NaYMn2O6 (space group Pmc21) by r2SCAN -> largest atomic moment 2.33 μB, magnetisation 0.00 T, lead of parallel spins over the best other order -46 meV per magnetic atom
Ba2GaTaO6 (space group Fm-3m, cubic) by an optimally tuned hybrid (PBE-based, with a spin-orbit correction) -> calculated excess of the least direct gap over the band gap, by the optimally tuned hybrid 0.00 eV
RbCN (space group R3m, rhombohedral) by HSE06 -> calculated band gap 6.6 eV
MgVO2 (space group R-3m, rhombohedral) by r2SCAN+U -> volume 10 Å³ per atom
SrPdZrSe3 (space group Cmcm, orthorhombic) by optB86b-vdW -> magnetic moment 0.0 μB per atom
Mn4Co15Ga4Al14 (space group R-3m, rhombohedral) by r2SCAN (remark: the magnetic order is undecided) -> magnetic moment 0.3 μB per atom
CsLiF2 (space group C2/c) by r2SCAN -> energy above competing phases -3 meV/atom
Ce2Ti3O9 (space group P4/mmm, tetragonal) by r2SCAN+U -> volume 13 Å³ per atom
La3SiTe6 (space group P2/m) by r2SCAN -> density 5.02 g/cm³, energy above competing phases 87 meV/atom, cohesive energy 4.38 eV/atom
α-tellurium dioxide (space group P4_12_12, tetragonal) by r2SCAN+U -> volume 15 Å³ per atom; vs measured: volume = 14.70 Å³/atom (diffraction)
AgMgPtO4 (space group Imma) by r2SCAN -> density 7.56 g/cm³, energy above competing phases 131 meV/atom, cohesive energy 4.16 eV/atom
Ba2HfSnO6 (space group Fm-3m, cubic) by a fit to the RPA's screening (on r2SCAN's bands) -> inverse range of the screening 1.46 Å⁻¹
Li2Mg4GeAs2 (space group P-3m1, trigonal) by r2SCAN -> density 3.02 g/cm³, energy above competing phases 12 meV/atom, cohesive energy 2.88 eV/atom
NpNiB4 (space group Cmmm, orthorhombic) by r2SCAN -> density 9.69 g/cm³, energy above competing phases 57 meV/atom, cohesive energy 6.13 eV/atom, states at Fermi level 0.38 per eV per atom
Li2BeC (space group P6_3/mmc, hexagonal) by r2SCAN -> density 1.74 g/cm³, cohesive energy 3.67 eV/atom, states at Fermi level 0.06 per eV per atom
GdPt4Si2 (space group Cmmm, orthorhombic) by PBE -> density 13.88 g/cm³, energy above competing phases 121 meV/atom, cohesive energy 5.85 eV/atom, states at Fermi level 0.79 per eV per atom
KAgThS3 (space group Cmcm, orthorhombic) by r2SCAN -> formation energy -1.6 eV per atom
DyRu2B2 (space group Fddd, orthorhombic) by PBE (remark: 4f moments left out) -> magnetic moment 0.0 μB per atom
rhombohedral double perovskite lanthanum nickel manganite, transition: Curie by r2SCAN+U fit to orders, Monte Carlo -> Curie temperature by the fit to orders 259 K; vs measured: La2NiMnO6 (phase not stated): Curie temperature = 285 K (quenched from 1000 C)
LiBeVO4 (space group I-4) by HSE06 -> calculated band gap 5.3 eV
LiCdPS4 (space group I-4, tetragonal) by r2SCAN+rVV10 -> magnetic moment 0.0 μB per atom
InSbF6 (space group R-3, rhombohedral) by r2SCAN+rVV10 -> calculated band gap 3.3 eV
Cs2CeInCl6 (space group Fm-3m) by r2SCAN -> magnetic moment 0.1 μB per atom
TlFe(SO4)2 (space group C2/m, monoclinic) by r2SCAN -> volume 15 Å³ per atom
RbCuO (space group R-3c, rhombohedral) by PBE -> magnetic moment 0.0 μB per atom
Li4PtN2 (space group Immm, orthorhombic) by r2SCAN -> magnetic moment 0.0 μB per atom
KTi2F6 (space group P-1, triclinic) by r2SCAN+U -> volume 15 Å³ per atom
BaZnGe2Se6 (space group P1) by HSEsol -> calculated least direct gap 2.70 eV, density 5.22 g/cm³, energy above competing phases 12 meV/atom
ZrNi4Hg (space group F-43m, cubic) by r2SCAN -> magnetic moment 0.0 μB per atom
RbBaFe2O3N (space group P-1, triclinic) by r2SCAN -> magnetic moment 0.0 μB per atom
CeOs2B2 (space group Fddd, orthorhombic) by PBE -> formation energy -0.5 eV per atom
Na5VO4F2 (space group P2_1, monoclinic) by r2SCAN -> volume 14 Å³ per atom